DFT (r2SCAN) run on monoclinic B2 K1 O6 V1 (Cm) finished: formation energy = -2.5 eV atom⁻¹
r2SCAN+U run on monoclinic Ca1 Mn1 O6 Tc2 (Pc) finished: formation energy = -2.2 eV atom⁻¹
DFT (r2SCAN) run on orthorhombic Ca2 Nb2 O7 (Cmc21) finished: formation energy = -3.2 eV atom⁻¹; vs observed: Ca2 Nb2 O7 (P21): formation enthalpy = -3346 kJ/mol, or -3.153 eV/atom (298.15 K)
r2SCAN+U run on triclinic F5 Mn1 O1 Sb1 (P1) finished: formation energy = -2.5 eV atom⁻¹
DFT (r2SCAN) run on W2Co3Si Laves phase finished: formation energy = -0.2 eV atom⁻¹
r2SCAN+rVV10 run on monoclinic Br6 Po1 Rb2 (C2/m), spin-restricted finished: formation energy = -1.3 eV atom⁻¹
DFT (r2SCAN) run on monoclinic As2 Cs1 Fe1 Na2 (C2/m) finished: formation energy = -0.4 eV atom⁻¹
DFT-PBE run on NaAlH4 (C2) finished: formation energy = -0.1 eV atom⁻¹; vs observed: NaAlH4 (I41/a): formation enthalpy = -115.5 kJ/mol, or -0.1995 eV/atom (298 K)